| formula | symmetry | case | measured | theory | remark | result |
|---|---|---|---|---|---|---|
| chalcopyrite silver indium selenide | - | (110)-plane biaxial strain: +1% | unstrained AgInSe2 (I-42d): band gap 1.18 eV | PBE0 | - | calculated direct band gap 1.564 eV |
| PtPd2Y3Li3Si3 | Cc, #9 | - | - | SOGGA11 | - | volume per atom 16.9 Å3/atom |
| Ir9TaV2 | P4/mmm, #123 | - | - | SevenNet-0 (machine-learned potential) | - | formation enthalpy -0.52 eV/atom |
| BiBa2I | R-3m, #166 | - | - | SCAN+rVV10 | - | volume per atom 45.9 Å3/atom |
| Zn2MgO3 | P3m1, #156 | -1.2% strain applied along the [11-20] axis | Zn2MgO3 (alloy, P63mc): band gap 3.99 eV (film, optical transmission) | DSH | - | calculated direct band gap 4.431 eV |
| ReAu3Cu | C2/c | -3% biaxial strain in the (100) plane | - | DFT (PBEsol) | doubtful: the cells may differ in a second way, such as a distortion that only some of them made, so their differences needn't come from the stated change | density of states within about 0.2 eV of the Fermi energy 0.873 states/eV per atom; spin polarisation in the vicinity of the Fermi level 0.30 %; maximum atom-resolved spin moment 0.799 μ_B; E_strained − E_unstrained 10.42 meV atom⁻¹; average of the two in-plane principal stresses (tension taken as positive) -5.480 GPa |
| FeY2C | Immm, #71 | - | - | DFT (PBEsol) | - | longest Fe bond length in the first coordination shell 1.816 angstrom |
| SnTiLi8O8 | Amm2, #38 | - | - | LDA+U | - | average electron effective mass 0.76 m_e |
| BiZrEr | P4/nmm, #129 | - | - | LDA (VWN) | doubtful | density of states within about 0.2 eV of the Fermi energy 5.019 states/eV per atom |
| SnPd4Sb | P4mm, #99 | at the lattice parameters of Ag4SnSb | - | OFR2 | - | density of states within about 0.2 eV of the Fermi energy 0.512 states/eV per atom |
| Be4KAs3 | P4/mmm, #123 | - | - | PET-OMAD-S (machine-learned potential) | - | formation enthalpy -0.26 eV/atom |
| Zn2Hg2SeTe3 | P-4m2, #115 | - | - | MACE-MPA-0 (machine-learned potential) | - | GH 16.54 GPa; E_Hill 43.79 GPa; c11 68.33 GPa; c12 21.20 GPa; c13 35.20 GPa; c33 53.61 GPa |
| AuAg5La4 | Amm2, #38 | - | - | DFT (r2SCAN) | - | a 4.778 angstrom; unit-cell edge length b 3.803 angstrom; c-axis length 28.89 angstrom; crystal density 8.173 g/cc; average nearest-neighbor distance 2.947 angstrom |
| V2U | Fd-3m, #227 | - | - | DFT (r2SCAN) | - | minimum optical phonon frequency ω_min at the Γ point (imaginary modes negative) 97.73 cm-1 |
| Pd2MnSb | Fm-3m, #225 | at the lattice parameters of MnNi2Sb | - | DFT (PBEsol) | - | calculated band gap 0.00 eV |
| LuNa3Cl6 | R-3, #148 | - | - | PET-OMAD-S+D3(BJ) (machine-learned potential) | - | formation enthalpy -1.98 eV/atom |
| BiKSSe | P2/m, #10 | - | - | DFT (r2SCAN) | - | volume per atom 29.0 Å3/atom |
| Mn2NiPd | P4/nmm | - | - | DFT (LDA) | not the ground state; doubtful: it relaxed to a cell whose proportions differ from the given one's by over 8% | volume per atom 11.2 Å3/atom |
| GaMnNbC | P-6m2, #187 | - | - | WC | - | magnetization M 0.21 μB per atom |
| Cu5AgRu2 | P3m1, #156 | -1.5% strain applied along the [0001] axis | - | DFT (r2SCAN) | - | a 2.641 angstrom; c-axis length 17.03 angstrom; crystal density 10.13 g/cc; average nearest-neighbor distance 2.550 angstrom; minimum first-shell coordination distance d_min of Ru 2.605 angstrom; longest Ru bond length in the first coordination shell 2.886 angstrom |
| chromium disilicide | Fddd, #70 | - | CrSi2 (P6222): band gap 0.3 eV (approximate value) | PBE0-1/3 | doubtful: the k-points may have missed a band edge, or a crossing of bands | calculated band gap 1.80 eV |
| TlSrO6I | P312, #149 | -2% strain applied along the [1-100] axis | - | DFT (r2SCAN) | - | E_strained − E_unstrained 1.995 meV atom⁻¹; applied uniaxial stress (σ > 0 for tension) -2.040 GPa |
| Ni4VHfSi4 | Cmmm, #65 | - | - | MACE-MPA-0 (machine-learned potential) | - | formation enthalpy -0.59 eV/atom |
| Sn3Br8 | P2_1/c, #14 | - | - | HLE17 | - | calculated band gap 1.33 eV |
| RuCo3 | P-6m2 | - | - | HSE12s | - | calculated band gap 0.00 eV |
| FeBa2H6 | Fm-3m, #225 | - | - | hybrid DFT (HSE06) | - | crystal density 4.684 g/cc; average nearest-neighbor distance 1.901 angstrom; a 7.815 angstrom; average Ba-site bond length (12 nearest neighbors) 2.780 angstrom |
| Ba2RhPdSn4 | Amm2 | at 1.5 GPa | - | DFT (PBEsol) | - | volume per atom 25.5 Å3/atom |
| Ag12Al5Zn | P-62m | - | - | HISS | - | density of states within about 0.4 eV of the Fermi energy 0.168 states/eV per atom |
| Fe3YBa2O8 | P4/mmm, #123 | - | - | DFT (PBEsol) | - | formation enthalpy -2.23 eV/atom |
| ZnAlInS2Te2 | C2 | - | - | PET-OMat-S (machine-learned potential) | - | volume per atom 28.4 Å3/atom |
| Ga12Cr | Im-3, #204 | - | - | HSE12s | - | density of states within about 0.4 eV of the Fermi energy 0.282 states/eV per atom |
| SnAl4Sb2Se | I-42m, #121 | - | - | MACE-MPA-0 (machine-learned potential) | - | GH 21.55 GPa; E_Hill 56.82 GPa; c11 72.15 GPa; c12 43.64 GPa; c13 41.45 GPa; c33 72.57 GPa |